Simulation summary

| Compound | Symmetry | Case | Method | Remark | Result | measured |
|---|---|---|---|---|---|---|
| tetragonal ordered Zr0.5Ti0.5N | P4/mmm | -1.2% (001) biaxial strain | MACE-MPA-0 (machine-learned potential) | - | volume 10.9 Å³ per atom | - |
| NiPt | P-6m2 | +3.6% uniaxial strain along [0001] | DFT-LDA | - | average DOS within approximately ±0.2 eV of the Fermi level 1.787 states/eV per atom; mean Fermi speed 2.487 10⁵ m/s; spin polarization near the Fermi level -72.87 %; largest single-site spin moment (m_max) 0.759 μB; stress along the uniaxial loading direction (positive for tension) 9.483 GPa | unstrained Ni0.5Pt0.5 (alloy, Fm-3m): ordered moment = 0.28 μB (for Ni, magnetic diffuse neutron scattering) |
| TiVP2S6 | - | nanosheet, strained +0.8% along both in-plane axes | DFT-LDA | - | average DOS within approximately ±0.2 eV of the Fermi level 0.320 states/eV per atom; spin polarization near the Fermi level -94.12 %; largest single-site spin moment (m_max) 1.399 μB; strain energy 0.923 meV atom⁻¹; average in-plane stress (tensile positive) 0.747 N/m | - |
| cubic ZrNi4Zn | F-43m | - | r2SCAN meta-GGA | doubtful: it includes the strain energy of another functional's geometry | formation enthalpy -0.41 eV/atom | - |
| orthorhombic Ti2N2FBr | Pmm2 | - | PBE+D3(BJ) | - | ρ_calc 4.158 g cm⁻³; average distance from each atom to its closest neighbor 2.103 angstrom; cell parameter a 3.186 angstrom; cell length b 3.939 angstrom; lattice constant c 7.086 angstrom; average distance from the F site to its 2 nearest neighbors 2.076 angstrom | - |
| orthorhombic LuBi2 | Cmce | - | revPBE | - | average DOS within approximately ±0.4 eV of the Fermi level 0.404 states/eV per atom | - |
| tetragonal Au2BC2 | I4/mmm | - | SevenNet-l3i5 (machine-learned potential) | - | lowest ω_opt(Γ) (< 0 if imaginary) 25.96 cm^-1 | - |
| rhombohedral BaNi2P2O8 | R-3 | - | DFT (PBEsol) | - | cell parameter a 4.768 angstrom; lattice constant c 23.24 angstrom; ρ_calc 4.842 g cm⁻³; average distance from each atom to its closest neighbor 1.724 angstrom; shortest center-to-vertex distance in the O coordination polyhedron 1.525 angstrom; distance from oxygen to the furthest atom in its first coordination sphere 1.567 angstrom | a = 4.811, c = 23.302 Å (173 K, diffraction) |
| Hf3Ta2S6Se4 | P3m1 | +2.4% biaxial strain in the (0001) plane, other dimensions held | PBE+D3(BJ) | - | average distance from each atom to its closest neighbor 2.564 angstrom; shortest center-to-vertex distance in the S coordination polyhedron 2.515 angstrom; distance from sulfur to the furthest atom in its first coordination sphere 2.534 angstrom | - |
| Li2TiSiO5 | P4/nmm | +1.5% biaxial strain in the (001) plane, other dimensions held | HSEsol | - | computed band gap E_g 5.05 eV | - |
| orthorhombic YSc2N3 | Immm | uniaxial strain ε = -0.5% along [100] | WC | - | computed band gap E_g 0.00 eV | - |
| orthorhombic SnGeSi2O8 | Cmmm | under an applied pressure of 5 GPa | DFT (PBEsol) | - | harmonic average of the effective mass of holes over crystal directions 1.303 mₑ | - |
| SiO2 | P3121 | at 5 GPa | non-SCC DFTB (tight binding) | - | volume 10.8 Å³ per atom | SiO2 (P3221) at ambient pressure: volume = 12.56 Å³/atom (diffraction) |
| orthorhombic Ti2SnGeO8 | Cmm2 | - | WC | - | formation enthalpy -2.45 eV/atom | - |
| NiAs-type nickel monotelluride | - | -0.5% (0001) biaxial strain | SevenNet-l3i5 (machine-learned potential) | - | volume 18.4 Å³ per atom | unstrained NiTe (P63/mmc): volume = 18.15 Å³/atom (diffraction) |
| LaSbSc2O6 | R32 | - | r2SCAN meta-GGA | - | harmonic average of the effective mass of holes over crystal directions 1.682 mₑ | - |
| CoPt3Ni2Cu6 | Pmm2 | - | DFT (PBEsol) | - | magnetic moment per atom 0.15 Bohr magnetons per atom | - |
| Co5PdNi4 | P3m1 | -0.75% biaxial strain in the (0001) plane | EAM (force field) | - | volume 11.4 Å³ per atom | - |
| SnGeSiN4 | Cm | -0.5% biaxial strain in the (001) plane | WC | - | computed band gap E_g 1.10 eV | - |
| gamma-platinum dibismuthide | - | +2.4% (0001) biaxial strain | DFT (PBEsol) | - | computed band gap E_g 0.00 eV | unstrained PtBi2 (trigonal layered, P31m): band gap = 0 eV (metallic, no gap) |
| HfTiSi2O8 | I-4m2 | - | DFT (PBE) | - | computed band gap E_g 2.51 eV | - |
| monoclinic HfZr2Ti3N6 | Cm | +3% (001) biaxial strain | DFT (PBEsol) | - | volume 11.0 Å³ per atom | - |
| NiAs-type niobium(II) sulfide | - | +2% (0001) biaxial strain | CHGNet 0.3.0 (machine-learned potential) | - | strain energy 5.550 meV atom⁻¹; ⟨σ_∥⟩ (tension positive) 2.281 GPa | - |
| orthorhombic AlBP2 | Amm2 | - | rVV10 | - | harmonic average of the effective mass of holes over crystal directions 0.744 mₑ | - |
| tetragonal TiCo2Ta | P4/mmm | - | DFT (PBEsol) | not the ground state | ρ_calc 10.81 g cm⁻³; average distance from each atom to its closest neighbor 2.586 angstrom; cell parameter a 4.256 angstrom; lattice constant c 2.940 angstrom; average distance from the Ta site to its 8 nearest neighbors 2.586 angstrom | - |
| hexagonal NiRu2Co | P-6m2 | - | DFT (PBE) | - | magnetic moment per atom 0.21 Bohr magnetons per atom | - |
| zincblende indium monoarsenide | F-43m | uniaxial strain ε = +2% along [001] | r2SCAN meta-GGA | - | strain energy 1.825 meV atom⁻¹; stress along the uniaxial loading direction (positive for tension) 1.042 GPa | - |
| monoclinic NiCu2Al | P2/m | +1.2% (010) biaxial strain | DFT (PBEsol) | - | cell parameter a 4.221 angstrom; cell length b 2.672 angstrom; lattice constant c 4.347 angstrom; ρ_calc 7.441 g cm⁻³; average distance from each atom to its closest neighbor 2.498 angstrom; shortest center-to-vertex distance in the Cu coordination polyhedron 2.498 angstrom | - |
| ZrPb3S4Se4 | P3m1 | - | PBE+D3(BJ) | - | average DOS within approximately ±0.4 eV of the Fermi level 0.412 states/eV per atom | - |
| trigonal ordered Mg0.5Zn0.5O | P3m1 | - | HSE06@PBE | - | computed band gap E_g 3.29 eV | Mg0.5Zn0.5O (alloy): band gap = 4.5 eV (film) |
| cubic ordered Sn0.125Si0.875 | P-43m | under uniaxial strain of +1.5% in the [110] direction, other dimensions fixed | HSE06@PBE | - | computed direct gap E_g,dir 0.690 eV | - |
| tetragonal ordered CoSi0.5Ge0.5 | P4/mmm | uniaxial strain ε = -1% along [110] | r2SCAN meta-GGA | - | average DOS within approximately ±0.2 eV of the Fermi level 0.238 states/eV per atom; mean Fermi speed 6.399 10⁵ m/s; spin polarization near the Fermi level 8.18 %; largest single-site spin moment (m_max) 0.974 μB | - |